We ran DFT (PBEsol) on beta-Fe2PO5 in I41/amd, no. 141 ((001) plane strained biaxially by +1%) and found that its lattice parameter a is 5.388 angstrom, its length of lattice vector c is 12.30 angstrom, its D_calc is 4.143 g/cm^3, its mean nearest-neighbour distance is 1.731 angstrom, its d_min(P–first shell) is 1.543 angstrom and its largest P–ligand distance in the first coordination shell is 1.543 angstrom. Experiment gives unstrained Fe2PO5 (I41/amd) a = 5.342, c = 12.485 Å (17 K, diffraction). Experiment gives unstrained Fe2PO5 (Pnma) a density of 4.18 g/cm³ (single crystal, direct density measurement).

When monoclinic Cd6S5Se in Cm, no. 8 ((001) plane strained biaxially by +2%) is calculated with DFT (PBEsol), the lattice parameter a is 15.64 angstrom, the b is 4.242 angstrom, the length of lattice vector c is 9.656 angstrom, the D_calc is 4.918 g/cm^3, the mean nearest-neighbour distance is 2.544 angstrom and the d_min(Se–first shell) is 2.621 angstrom.

When B82 Ni2In is calculated with DFT (PBE), the lattice parameter a is 4.322 angstrom, the length of lattice vector c is 5.262 angstrom, the D_calc is 9.060 g/cm^3 and the mean nearest-neighbour distance is 2.540 angstrom. Measurements on Ni2In (P63/mmc) find a = 4.19, c = 5.16 Å (B8_2).

We ran DFT (PBEsol) on InAl2N3 in Cc (-1.5% biaxial strain in the (010) plane) and found that its lattice parameter a is 9.592 angstrom, its b is 5.701 angstrom, its length of lattice vector c is 6.016 angstrom, its D_calc is 4.990 g/cm^3, its mean nearest-neighbour distance is 1.919 angstrom and its d_min(N–first shell) is 1.867 angstrom.

When BaSrTi2O6 in Amm2 (+0.5% uniaxial strain along [100]) is calculated with DFT (PBEsol), the lattice parameter a is 7.883 angstrom, the b is 5.580 angstrom, the length of lattice vector c is 5.592 angstrom, the D_calc is 5.626 g/cm^3, the mean nearest-neighbour distance is 2.066 angstrom and the d_min(Ba–first shell) is 2.745 angstrom.

We ran DFT (PBE) on cubic CuNiRh4S8 in F-43m, no. 216 and found that its lattice parameter a is 9.797 angstrom, its D_calc is 5.582 g/cm^3 and its mean nearest-neighbour distance is 2.282 angstrom.

We ran DFT (PBE) on CoGa3 in P42/mnm and found that its lattice parameter a is 6.265 angstrom, its length of lattice vector c is 6.479 angstrom, its D_calc is 7.002 g/cm^3 and its mean nearest-neighbour distance is 2.376 angstrom. As measured, it has a = 6.242, c = 6.441 Å (powder X-ray diffraction with Si internal standard).

We ran DFT-LDA on orthorhombic zirconium titanate in Cmmm, no. 65 ((001) plane strained biaxially by +2.4%) and found that its lattice parameter a is 6.751 angstrom, its b is 6.814 angstrom, its length of lattice vector c is 3.043 angstrom, its D_calc is 4.819 g/cm^3, its mean nearest-neighbour distance is 1.994 angstrom and its d_min(Ti–first shell) is 1.978 angstrom. Measurements on unstrained ZrTiO4 (orthorhombic, Pbcn) find a density of 5.15 g/cm³ (theoretical density from unit cell).

When rhombohedral Sb in R-3m (+1.5% uniaxial strain along [0001]) is calculated with DFT (PBE), the lattice parameter a is 4.366 angstrom, the length of lattice vector c is 11.66 angstrom, the D_calc is 6.302 g/cm^3, the mean nearest-neighbour distance is 2.951 angstrom, the d_min(Sb–first shell) is 2.951 angstrom and the largest Sb–ligand distance in the first coordination shell is 2.951 angstrom. Measurements on unstrained Sb (A7, alpha-arsenic type, R-3m) find a = 4.3, c = 11.252 Å. Measurements on unstrained Sb (antimony, A7 (arsenic type), R-3m) find a density of 6.7 g/cm³.

When tetragonal WReO6 in P4/mmm, no. 123 is calculated with DFT (PBE), the lattice parameter a is 3.800 angstrom, the length of lattice vector c is 7.602 angstrom, the D_calc is 7.052 g/cm^3, the mean nearest-neighbour distance is 1.889 angstrom and the largest O–ligand distance in the first coordination shell is 1.929 angstrom.

When monoclinic InGaTe3 in C2/m, no. 12 is calculated with DFT (r2SCAN), the lattice parameter a is 18.33 angstrom, the b is 4.303 angstrom, the length of lattice vector c is 8.323 angstrom, the D_calc is 5.904 g/cm^3, the mean nearest-neighbour distance is 2.782 angstrom and the ∠(a, c) of the conventional cell is 103.5 degrees.

We ran DFT (PBE) on PbAs2S4 in Pnma (at 3 GPa) and found that its lattice parameter a is 8.936 angstrom, its b is 3.713 angstrom, its length of lattice vector c is 18.01 angstrom, its D_calc is 5.395 g/cm^3, its mean nearest-neighbour distance is 2.442 angstrom and its d_min(As–first shell) is 2.289 angstrom. In experiments on PbAs2S4 (Pnma), a = 7.89, b = 4.19, c = 19.62 Å (diffraction, on the paper's own axes). In experiments on PbAs2S4 (sartorite, P21/c) at ambient pressure, the density is 5.1 g/cm³ (directly measured, natural mineral).

When orthorhombic Zr2Mn3Si4 in Cmce, no. 64 is calculated with DFT (PBE), the lattice parameter a is 5.262 angstrom, the b is 14.16 angstrom and the length of lattice vector c is 6.872 angstrom.

When Mg2CdZnO4 in Pm (-2% biaxial strain in the (001) plane) is calculated with DFT (PBEsol), the lattice parameter a is 5.220 angstrom, the b is 3.258 angstrom, the length of lattice vector c is 5.948 angstrom, the D_calc is 4.767 g/cm^3, the mean nearest-neighbour distance is 1.981 angstrom and the d_min(Mg–first shell) is 1.918 angstrom.

When orthorhombic GeZr2O6 in C222, no. 21 is calculated with DFT (PBE) (remark: doubtful), the lattice parameter a is 6.084 angstrom, the b is 10.19 angstrom, the length of lattice vector c is 6.571 angstrom and the avg. NN distance at the Zr site (4 neighbors) is 1.954 angstrom.

We ran DFT (PBEsol) on orthorhombic MnFeNi2 in Pmm2, no. 25 (-3.6% uniaxial deformation along [100]) (remark: doubtful) and found that its lattice parameter a is 2.355 angstrom, its b is 7.261 angstrom, its length of lattice vector c is 7.306 angstrom, its D_calc is 9.097 g/cm^3, its mean nearest-neighbour distance is 2.354 angstrom and its d_min(Fe–first shell) is 2.355 angstrom.

We ran DFT (PBE) on tetragonal VWO5 in I4mm, no. 107 (at p = 6 GPa) and found that its lattice parameter a is 5.104 angstrom, its length of lattice vector c is 8.686 angstrom, its D_calc is 4.620 g/cm^3, its mean nearest-neighbour distance is 1.803 angstrom and its avg. NN distance at the V site (5 neighbors) is 1.810 angstrom.

When rhombohedral YZnPO in R-3m, no. 166 ((10-10) plane strained biaxially by +1.6%) is calculated with DFT (PBEsol), the lattice parameter a is 3.834 angstrom, the length of lattice vector c is 30.47 angstrom, the D_calc is 5.104 g/cm^3, the mean nearest-neighbour distance is 2.303 angstrom, the d_min(Y–first shell) is 2.255 angstrom and the largest Y–ligand distance in the first coordination shell is 2.304 angstrom. Measurements on unstrained YZnPO (R-3m) find a = 3.883 Å.

We ran DFT (PBEsol) on SrCaTiMnO6 in Pmmm (+1.5% biaxial strain in the (001) plane) and found that its lattice parameter a is 3.882 angstrom, its b is 5.441 angstrom, its length of lattice vector c is 5.322 angstrom, its D_calc is 4.823 g/cm^3, its mean nearest-neighbour distance is 2.049 angstrom and its d_min(Ti–first shell) is 1.936 angstrom.

When 2H-tin disulfide (at p = 1.5 GPa) is calculated with PBE+D3(BJ), the lattice parameter a is 3.648 angstrom, the length of lattice vector c is 5.607 angstrom, the D_calc is 4.697 g/cm^3, the mean nearest-neighbour distance is 2.572 angstrom, the d_min(Sn–first shell) is 2.572 angstrom and the largest Sn–ligand distance in the first coordination shell is 2.572 angstrom. Experimentally, SnS2 (P-3m1) at ambient pressure has a = 3.649 Å (powder X-ray diffraction). Experimentally, SnS2 (hexagonal, P-3m1) at ambient pressure has a density of 4.51 g/cm³.

When GeSi2 in Cm is calculated with DFT (PBEsol), the lattice parameter a is 16.99 angstrom, the b is 3.903 angstrom, the length of lattice vector c is 7.801 angstrom, the D_calc is 3.398 g/cm^3, the mean nearest-neighbour distance is 2.375 angstrom and the ∠(a, c) of the conventional cell is 103.2 degrees.

When monoclinic AlTaAs2I2 in Pm, no. 6 (at p = 1 GPa) is calculated with PBE+D3(BJ), the lattice parameter a is 6.057 angstrom, the b is 3.692 angstrom, the length of lattice vector c is 6.651 angstrom, the D_calc is 6.835 g/cm^3, the mean nearest-neighbour distance is 2.634 angstrom and the avg. NN distance at the Al site (3 neighbors) is 2.533 angstrom.

We ran DFT (PBEsol) on trigonal RuCoNiSi6 in P3m1, no. 156 and found that its lattice parameter a is 3.830 angstrom, its length of lattice vector c is 9.538 angstrom, its D_calc is 5.306 g/cm^3, its mean nearest-neighbour distance is 2.320 angstrom, its d_min(Si–first shell) is 2.264 angstrom and its largest Si–ligand distance in the first coordination shell is 2.909 angstrom.

We ran DFT (PBE) on ZnV2O6 in C2 (+2.4% biaxial strain in the (001) plane) (remark: doubtful: this method may have relaxed the cell to another structure than the given one) and found that its lattice parameter a is 10.48 angstrom, its b is 3.744 angstrom, its length of lattice vector c is 6.770 angstrom, its D_calc is 3.291 g/cm^3, its mean nearest-neighbour distance is 1.758 angstrom and its d_min(Zn–first shell) is 1.957 angstrom.